- Al3B2P5 (R3m, No. 160): HSE computed widest gap near the Fermi level 1.671 eV, computed gap between filled and empty levels 1.671 eV
- wurtzite-derived beta-copper gallium oxide, zinc substituting for copper (ZnCu), 1 out of 8: HSE computed widest gap near the Fermi level 0.491 eV, computed gap between filled and empty levels 0.000 eV; vs lab value: undoped CuGaO2 (Pna21): band gap = 1.47 eV (powder, diffuse reflectance absorption edge)
- K2H2AlOF5 (Cmcm), Sn substituting for Al, 1 in 4: HSE computed widest gap near the Fermi level 4.032 eV, computed gap between filled and empty levels 1.525 eV, net spin moment of the cell 1 μB
- barium zirconium oxide Ba4Zr3O10 (I4/mmm, No. 139), calcium substituting for barium (CaBa) (9-fold site), 1 out of 8: GGA-PBEsol computed widest gap near the Fermi level 3.181 eV, computed gap between filled and empty levels 3.181 eV
- strontium ruthenium aluminum oxide Sr2RuAlO6 (Fm-3m, No. 225), lanthanum substituting for strontium (LaSr), 1 out of 8: HSE (remark: not the ground state) computed widest gap near the Fermi level 1.490 eV, computed gap between filled and empty levels 0.000 eV, net spin moment of the cell 11 μB, largest spin moment on one atom 1.897 μB
- trigonal GST-147, ruthenium substituting for germanium (RuGe), 1 out of 4: r2SCAN+rVV10 computed widest gap near the Fermi level 0.263 eV, computed gap between filled and empty levels 0.263 eV; vs lab value: GeSb4Te7 (amorphous): optical gap = 0.5 eV (film, optical transmission)
- chalcopyrite magnesium silicon phosphide, cadmium substituting for magnesium (CdMg), 1 out of 16: GGA-PBEsol computed widest gap near the Fermi level 1.161 eV, computed gap between filled and empty levels 1.161 eV; vs lab value: undoped MgSiP2 (chalcopyrite, I-42d): band gap = 2.03 eV (298 K, pseudodirect, E perpendicular to c, photoconductivity)
- Cd2SnSi2O8 (C2/m, No. 12), neutral tin self-interstitial (Sn_i), calculated in a cell of 26 atoms: B3LYP computed widest gap near the Fermi level 3.394 eV, computed gap between filled and empty levels 3.394 eV
- β-ZnP2 (P21/c), B substituting for P (site 4 of 4), 1 in 16: DFT-LDA (remark: doubtful: the moment doesn't fit the electron count, so bands are partly filled on this k-mesh) computed widest gap near the Fermi level 0.793 eV, computed gap between filled and empty levels 0.000 eV; vs lab value: undoped ZnP2 (P21/c): band gap = 1.6 eV (a direct gap, at an unstated temperature, from exciton absorption spectra)
- CdHg3Se4 (I-42m): HSE computed widest gap near the Fermi level 0.206 eV, computed gap between filled and empty levels 0.206 eV
- ilmenite-type LiNbO3 (R-3), Ru substituting for Nb, 1 in 8: HSE computed widest gap near the Fermi level 3.134 eV, computed gap between filled and empty levels 3.134 eV, net spin moment of the cell 3 μB, largest spin moment on one atom 1.722 μB; vs lab value: undoped LiNbO3 (trigonal, R3c): band gap = 4.2 eV (single crystal)
- sodium scandium silver chloride Na2ScAgCl6 (R3, No. 146), neutral missing chlorine atom (VCl) (site 1 of 2), calculated in a cell of 30 atoms: HSE (remark: doubtful: the run may have ended in a false, metastable or unconverged electronic or spin state) computed widest gap near the Fermi level 4.219 eV, computed gap between filled and empty levels 0.000 eV, largest spin moment on one atom 0.324 μB
- SrSiO3 (Pm-3m), Ge substituting for Si, 1 in 8: rev-vdW-DF2 computed widest gap near the Fermi level 2.400 eV, computed gap between filled and empty levels 2.400 eV
- Mo3S5Te, neutral missing sulfur atom (VS) (site 4 of 5) in a sheet, calculated in a cell of 27 atoms: HSE computed widest gap near the Fermi level 1.612 eV, computed gap between filled and empty levels 1.612 eV
- magnesium telluride (R-3m, No. 166): HSE06+D3(BJ) computed widest gap near the Fermi level 2.482 eV, computed gap between filled and empty levels 2.482 eV; vs lab value: MgTe (F-43m): band gap = 3.5 eV (quoted in the Experimental column of Table 1)
- Ba3Fe3Si2NbO14 (P321), B substituting for Si, 1 in 4: r²SCAN (remark: not the ground state) computed widest gap near the Fermi level 1.532 eV, computed gap between filled and empty levels 0.000 eV
- gallium aluminum phosphide Ga7AlP8 (Cm, No. 8), neutral lithium in an interstitial position (Li_i), calculated in a cell of 32 atoms: r²SCAN computed widest gap near the Fermi level 0.863 eV, computed gap between filled and empty levels 0.000 eV
- tungsten molybdenum sulfide WMoS4 (P-6m2, No. 187), bromine substituting for sulfur (BrS) (next to 3 Mo), 1 out of 16: HSE06+D3(BJ) computed widest gap near the Fermi level 0.751 eV, computed gap between filled and empty levels 0.000 eV; vs lab value: undoped WMoS4 (alloy, P63/mmc): band gap = 1.4 eV (photoluminescence at ambient conditions)
- orthorhombic copper germanate: HSE06+D3(BJ) (remark: not the ground state) computed widest gap near the Fermi level 3.344 eV, computed gap between filled and empty levels 3.344 eV, largest spin moment on one atom 0.775 μB; vs lab value: band gap = 3.5 eV (orthorhombic chain germanate, optical absorption)
- HfSHBr, free-standing 2D crystal: HSEsol computed widest gap near the Fermi level 3.193 eV, computed gap between filled and empty levels 3.193 eV
- potassium thallium iodide KTlI2 (R-3m, No. 166): GGA-PBEsol computed widest gap near the Fermi level 2.849 eV, computed gap between filled and empty levels 2.849 eV
- monoclinic barium magnesium disilicate, iron substituting for silicon (FeSi), 1 out of 8: HSE computed widest gap near the Fermi level 2.564 eV, computed gap between filled and empty levels 2.564 eV, net spin moment of the cell 4 μB, largest spin moment on one atom 3.108 μB; vs lab value: Ba2MgSi2O7 (phase not stated): band gap = 7.44 eV (approximate, host of Eu-doped phosphor, photoluminescence excitation)
- calcium scandium bismuth oxide Ca2ScBiO6 (P21/c, No. 14), tin substituting for bismuth (SnBi), 1 out of 4: HISS computed widest gap near the Fermi level 3.631 eV, computed gap between filled and empty levels 0.315 eV, net spin moment of the cell 1 μB, largest spin moment on one atom 0.305 μB
- lithium scandium niobium oxide LiSc2NbO6 (R3, No. 146): HSE computed widest gap near the Fermi level 5.529 eV, computed gap between filled and empty levels 5.529 eV
- strontium platinum hydride Sr2PtH4 (I4/mmm, No. 139), neutral missing hydrogen atom (VH) (12-fold site), calculated in a cell of 35 atoms: HSE computed widest gap near the Fermi level 1.240 eV, computed gap between filled and empty levels 0.000 eV
- LiZrNiIn (F-43m), Pt substituting for Ni, 1 in 8: r2SCAN+rVV10 computed widest gap near the Fermi level 0.685 eV, computed gap between filled and empty levels 0.685 eV
- PdSe6I2, bismuth substituting for selenium (BiSe) (site 2 of 3) in a sheet, 1 out of 24: HSE06+D3(BJ) (remark: doubtful: a missing or small moment may come from starting with too little spin, or none) computed widest gap near the Fermi level 1.270 eV, computed gap between filled and empty levels 0.000 eV
- tantalum niobium oxide Ta3NbO10 (P1, No. 1): GGA-PBEsol computed widest gap near the Fermi level 2.955 eV, computed gap between filled and empty levels 2.955 eV
- magnesium cadmium zinc telluride Mg2Cd2ZnTe5 (Cm, No. 8), arsenic substituting for tellurium (AsTe) (site 1 of 5), 1 out of 15: r²SCAN computed widest gap near the Fermi level 1.528 eV, computed gap between filled and empty levels 0.000 eV
- In4Al3P6As (R3m, No. 160), germanium substituting for indium (GeIn) (site 1 of 4), 1 out of 12: r2SCAN+D3(BJ) (remark: doubtful: the moment doesn't fit the electron count, so bands are partly filled on this k-mesh) computed widest gap near the Fermi level 0.930 eV, computed gap between filled and empty levels 0.000 eV
- hexagonal lanthanum oxide (P-3m1, No. 164): r2SCAN+D3(BJ)-ATM computed widest gap near the Fermi level 4.229 eV, computed gap between filled and empty levels 4.229 eV; vs lab value: band gap = 6.0 eV (indirect, approximate)
- indium gallium aluminum arsenide InGa2Al3As6 (Pmm2, No. 25), silicon substituting for indium (SiIn), 1 out of 4: GGA-PBEsol computed widest gap near the Fermi level 0.844 eV, computed gap between filled and empty levels 0.000 eV